Simulation summary

rigid-ion Morse (force field) gives cubic Gd₂Sn₂O₇ in Fd-3m an average volume per atom of 13.4 Å^3/atom.
revTPSS gives orthorhombic NbRuIrCu in Pmmm (+1.2% biaxial strain in the (001) plane) an average volume per atom of 14.3 Å^3/atom.
DFT (PBEsol) predicts that orthorhombic Mn₆CoPtNi₄ in Amm2 has an average volume per atom of 12.2 Å^3/atom.
PET-OMat-S (machine-learned potential) gives tetragonal Zr₃Ru₂Pt in P4/mmm an average volume per atom of 18.0 Å^3/atom.
PET-OMat-S (machine-learned potential) predicts that rhombohedral AgNi₂Sn₄ in R-3m has an average volume per atom of 20.5 Å^3/atom.
PET-OMat-S (machine-learned potential) gives TaCo in P4/nmm an average volume per atom of 14.4 Å^3/atom.
PET-OMat-S (machine-learned potential) gives ZrRuCoGa in F-43m an average volume per atom of 14.8 Å^3/atom.
DFT (r2SCAN) gives monoclinic Ti₃Al₇ in C2/m an average volume per atom of 15.6 Å^3/atom.
DFT (r2SCAN) gives monoclinic LaVO₃ in C2/m an average volume per atom of 12.0 Å^3/atom. When LaVO3 (Pnma) is measured, the volume is 12.08 Å³/atom (diffraction).
DFT (PBEsol) predicts that MnPt7 in R-3m has an average volume per atom of 14.8 Å^3/atom.
DFT (PBEsol) predicts that orthorhombic ZnSnAs₂ in Amm2 has an average volume per atom of 25.1 Å^3/atom. Experiment gives ZnSnAs2 (I-42d) a volume of 25.04 Å³/atom (diffraction).
SCAN+rVV10 gives rhombohedral BiNi₂GaO₆ in R3 (remark: doubtful) an average volume per atom of 10.5 Å^3/atom.